Simulation summary

Au5Sc [C2/m]; PET-MAD-S 1.6 (machine-learned potential); enthalpy of formation -0.4 eV per atom
TiNbGe [P4/nmm]; vdW-DF3-opt2 (remark: doubtful: it includes the strain energy of another functional's geometry); enthalpy of formation -0.5 eV per atom
Bi4Si3O12 [I-43d]; GGA-PBEsol; enthalpy of formation -2.0 eV per atom
TaMoN [R3m]; MACE-MPA-0 (machine-learned potential); enthalpy of formation -0.5 eV per atom
InIrY2 [P4/mmm]; BEEF-vdW (remark: doubtful: it includes the strain energy of another functional's geometry); enthalpy of formation -0.7 eV per atom
ordered Cu2Zn0.5Cd0.5GeSSe3 [Cm]; LDA (remark: doubtful: it includes the strain energy of another functional's geometry); enthalpy of formation -0.3 eV per atom
magnesium telluride [Pmmn]; BLYP; enthalpy of formation -1.0 eV per atom [experimental value: MgTe (P63mc): formation enthalpy -208 kJ/mol (powder, tabulated experimental enthalpy)]
CsAc2F7 [Cmmm]; PET-MAD-S 1.6 (machine-learned potential); enthalpy of formation -4.2 eV per atom
FH3K4 [I4/mmm]; SevenNet-0+D3(BJ) (machine-learned potential); enthalpy of formation -0.9 eV per atom
Ta6W2SeSTe14 [Pm]; rev-vdW-DF2; enthalpy of formation -0.3 eV per atom
BeCdSSe [P3m1]; HSE; enthalpy of formation -0.7 eV per atom
ordered NiBr1.25Cl0.75 [P1]; r²SCAN (remark: doubtful: it includes the strain energy of another functional's geometry); enthalpy of formation -0.6 eV per atom